At the r2SCAN level, Hg3CdSeS2Te in Cm shows an E_form of -0.33 eV/atom.
At the PET-OMat-S (machine-learned potential) level, Ag2Ni3Mg in P-3m1 shows a shear modulus (VRH average) of 29.04 GPa, a Young's modulus (Voigt–Reuss–Hill average) of 80.65 GPa, a single-crystal elastic constant C11 of 208.4 GPa, a single-crystal elastic constant C12 of 91.61 GPa, a single-crystal elastic constant C13 of 61.94 GPa and a single-crystal elastic constant C33 of 240.4 GPa.
According to HSE06, Cd2HgZnS4 in Pmm2 has a maximum zone-centre vibrational frequency of the computational cell of 305.6 cm^-1.
At the SevenNet-l3i5 (machine-learned potential) level, VWTa2P4 in P-6m2 shows a bulk modulus B of 224 GPa.
According to MACE-MPA-0 (machine-learned potential), Cu3Hg2S3Te2 in R3m (remark: without LO-TO splitting) has a highest Γ-point phonon frequency of 300 cm^-1.
According to PBEsol, Pt2Si (diplatinum silicide) in Immm (lattice parameters set to Cu2Si values) has a softest optical mode frequency at q = 0 (negative if unstable) of 122.4 cm^-1.
At the TM level, MoTi2SiC4 in P3m1 shows an E_form of 0.05 eV/atom.
According to SOGGA, Al2Rh3Ba in P6/mmm has a DOS within ~0.2 eV of EF of 0.412 states/eV per atom.
According to PET-OMAD-S (machine-learned potential), ZnCdPt2 in Pmmm has an E_form of -0.42 eV/atom.
At the r2SCAN-L level, Ga3As2Sb in P3m1 shows a computed VBM–CBM gap of 0.00 eV.
According to r2SCAN, CaSb2O6 in C2/m has a cell volume per atom of 14.0 Å³ per atom. Measurements on CaSb2O6 (P-31m) find a volume of 13.27 Å³/atom (294 K, diffraction).
At the HSE06+D3(BJ) level, GeInSbSe in P3m1 shows a computed lowest direct bandgap of 0.450 eV and a mh* (harmonic average over directions) of 0.149 m0.
According to r2SCAN, W4GaInCu2O16 in C2 has a cell volume per atom of 11.2 Å³ per atom.
At the vdW-DF2 level, InAu2Ni in P4/mmm (remark: doubtful: it relaxed to a cell whose proportions differ from the given one's by over 8%) shows a DOS within ~0.2 eV of EF of 0.733 states/eV per atom and an average Fermi velocity of 4.475 10⁵ m/s.
At the MACE-MPA-0 (machine-learned potential) level, BaSrInAsO6 in F-43m shows a cell volume per atom of 13.2 Å³ per atom.
At the BEEF-vdW level, Pt2Os in P-3m1 (remark: without LO-TO splitting) shows a highest Γ-point phonon frequency of 164 cm^-1.
According to r2SCAN, Ta2Si (ditantalum silicide) in P-3m1 has a cell volume per atom of 17.5 Å³ per atom.
At the PBEsol level, ScSi (scandium monosilicide) in Pnma shows an elastic-constant Debye temperature TD of 607.3 K.
At the MACE-MPA-0 (machine-learned potential) level, AlB3N3Sb in R3m (lattice parameters set to AlB3N3As values) shows a softest optical mode frequency at q = 0 (negative if unstable) of 99.73 cm^-1.
At the SOGGA11 level, Na2CsSbSe3S in Cm shows an average ε∞ of 3.750 and a directionally averaged long-wavelength refractive index of 1.937.
At the AM05 level, BiGaTe2 in R-3m shows an E_form of -0.20 eV/atom.
According to rev-vdW-DF2, Al5PAs4 in I-4 (remark: doubtful) has a me* of 0.32 m0.
At the PBEsol level, Cu2LaMg in Fm-3m ((111) in-plane biaxial strain of +3.6%, no out-of-plane cell relaxation) shows a DOS within ~0.2 eV of EF of 0.778 states/eV per atom, an average Fermi velocity of 4.034 10⁵ m/s and a mean biaxial stress (tension positive) of 4.057 GPa.
At the r2SCAN level, AgInSe2 (silver indium selenide) in R-3m ((11-20) in-plane biaxial strain of +1.5%, no out-of-plane cell relaxation) (remark: without LO-TO splitting) shows a highest Γ-point phonon frequency of 173 cm^-1. Measurements on unstrained AgInSe2 (I-42d) find a highest zone-centre phonon of 219 cm⁻¹ (single crystal, polarised far-infrared reflectivity at room temperature).